Calculated properties

When β-GaLiO2 is calculated with GW (G₀W₀@r2SCAN), the theoretical VBM–CBM gap is 6.20 eV. In the lab, it shows a band gap of 5.6 eV (orthorhombic).
When monoclinic NbTi5C5 in Cm is calculated with DFT (r2SCAN), the magnetization M is 0.00 Bohr magnetons per atom.
When cubic BaB6 in Pm-3m is calculated with DFT (r2SCAN), the shear modulus G is 139 GPa and the E is 319 GPa. Experimentally, it has a Young's modulus of 385 GPa (CaB6 type).
When orthorhombic CdSbP in I212121 is calculated with the RPA on formation and cohesion (on r2SCAN's orbitals), the RPA cohesive energy is 2.41 eV per atom and the RPA formation energy is -0.046 eV per atom.
When monoclinic Sb2S3O10 in C2/c is calculated with hybrid DFT (HSE06), the theoretical smallest direct band-gap energy Eg,dir is 5.12 eV, the mass density is 3.39 g cm⁻³ and the energy above the convex hull of competing phases is 61 meV atom⁻¹.
When zircon-type ZrSiO4 is calculated with DFT (r2SCAN), the volume is 10.9 Å3/atom. In experiments on it, the volume is 10.99 Å³/atom (diffraction).
When B33 NiHf(111) (no spin) is calculated with DFT (r2SCAN), the E_surf is 1.97 J/m^2.
When baryte (BaSO4) is calculated with DFT (r2SCAN), the bulk modulus B is 59 GPa. In the lab, it shows a bulk modulus of 55 GPa (295 K, Voigt-Reuss-Hill average of measured elastic constants).